* tetragonal platinum selenide PtSe (space group No. 84), neutral Se on the Pt site (site 1 of 3), 32-atom cell: HSE calculated width of the largest electronic gap close to EF 0.290 eV, calculated occupied-unoccupied gap 0.143 eV
* scheelite-type barium tungsten oxide, Cs at the Ba position, 1 in 4: r²SCAN calculated width of the largest electronic gap close to EF 5.049 eV, calculated occupied-unoccupied gap 0.000 eV
* monoclinic Cd2Zn2SeTe3 (space group No. 6), neutral Cd on the Zn site (next to 1 Se and 3 Te), 32-atom cell: GGA-PBEsol calculated width of the largest electronic gap close to EF 0.733 eV, calculated occupied-unoccupied gap 0.733 eV
* orthorhombic scandium indium nitride Sc5InN6 (space group No. 47), As at the N position (site 2 of 4), 1 in 12: TASK calculated width of the largest electronic gap close to EF 1.003 eV, calculated occupied-unoccupied gap 1.003 eV
* triclinic GeSbF5 (space group No. 1), Sn at the Sb position (site 2 of 2), 1 in 4: HSE06+D3(BJ) calculated width of the largest electronic gap close to EF 2.704 eV, calculated occupied-unoccupied gap 1.601 eV, total spin magnetic moment of the cell 1 μ_B, highest spin moment of any atom 0.250 μ_B
* rhombohedral WMoS3Te (space group No. 160), neutral S monovacancy (site 3 of 3), 24-atom cell: DD-RSH-CAM calculated width of the largest electronic gap close to EF 0.460 eV, calculated occupied-unoccupied gap 0.460 eV, total spin magnetic moment of the cell 0.000 μ_B, highest spin moment of any atom 0.000 μ_B
* Gd2SiO5 (space group P21/c), As substituting for Si, 1 in 4: HISS calculated width of the largest electronic gap close to EF 2.808 eV, calculated occupied-unoccupied gap 2.788 eV, total spin magnetic moment of the cell 57 μ_B, highest spin moment of any atom 6.952 μ_B; vs experiment: undoped Gd2SiO5 (P21/c): band gap 5.95 eV
* orthorhombic HfSn2GeO8 (space group No. 65), neutral Hf on the Sn site, 24-atom cell: TM (remark: doubtful: the cell isn't fully relaxed) calculated width of the largest electronic gap close to EF 2.259 eV, calculated occupied-unoccupied gap 2.259 eV
* tetragonal intermetallic RuAl2 (space group No. 139), Be at the Al position, 1 in 18: HSE calculated width of the largest electronic gap close to EF 0.393 eV, calculated occupied-unoccupied gap 0.000 eV; vs experiment: undoped RuAl2 (Fddd): band gap 0.3 eV (polycrystal, 95% dense, Arrhenius fit of resistivity above 500 K)
* orthorhombic thallium niobium oxide Tl3NbO4 (space group No. 44), Hg at the Tl position (3-fold site), 1 in 12: HSE calculated width of the largest electronic gap close to EF 1.580 eV, calculated occupied-unoccupied gap 1.329 eV, total spin magnetic moment of the cell 1 μ_B, highest spin moment of any atom 0.195 μ_B
* beta′-molybdic anhydride, Au at the Mo position (6-fold site), 1 in 8: PBEsol0 calculated width of the largest electronic gap close to EF 2.653 eV, calculated occupied-unoccupied gap 2.653 eV, total spin magnetic moment of the cell 1 μ_B, highest spin moment of any atom 0.852 μ_B; vs experiment: undoped MoO3 (orthorhombic alpha-MoO3, Pnma): band gap 3.2 eV
* tetragonal barium lanthanum sulfide BaLa2S4 (space group No. 122), Sb at the S position, 1 in 16: r²SCAN calculated width of the largest electronic gap close to EF 0.677 eV, calculated occupied-unoccupied gap 0.313 eV
* Cd3HgSe4 (space group Pm), neutral Se vacancy (site 1 of 4), 32-atom cell: DD-RSH-CAM calculated width of the largest electronic gap close to EF 2.055 eV, calculated occupied-unoccupied gap 2.055 eV
* rhombohedral gallium aluminum phosphide Ga5Al2P7 (space group No. 160): HSE calculated width of the largest electronic gap close to EF 2.241 eV, calculated occupied-unoccupied gap 2.241 eV
* trigonal strontium borophosphate (SrBPO5) (space group No. 144), Sb at the P position, 1 in 9: HSE (remark: doubtful: the cell isn't fully relaxed) calculated width of the largest electronic gap close to EF 5.363 eV, calculated occupied-unoccupied gap 5.363 eV
* Ge5SSe3Te (space group R3m): HSE calculated width of the largest electronic gap close to EF 0.505 eV, calculated occupied-unoccupied gap 0.505 eV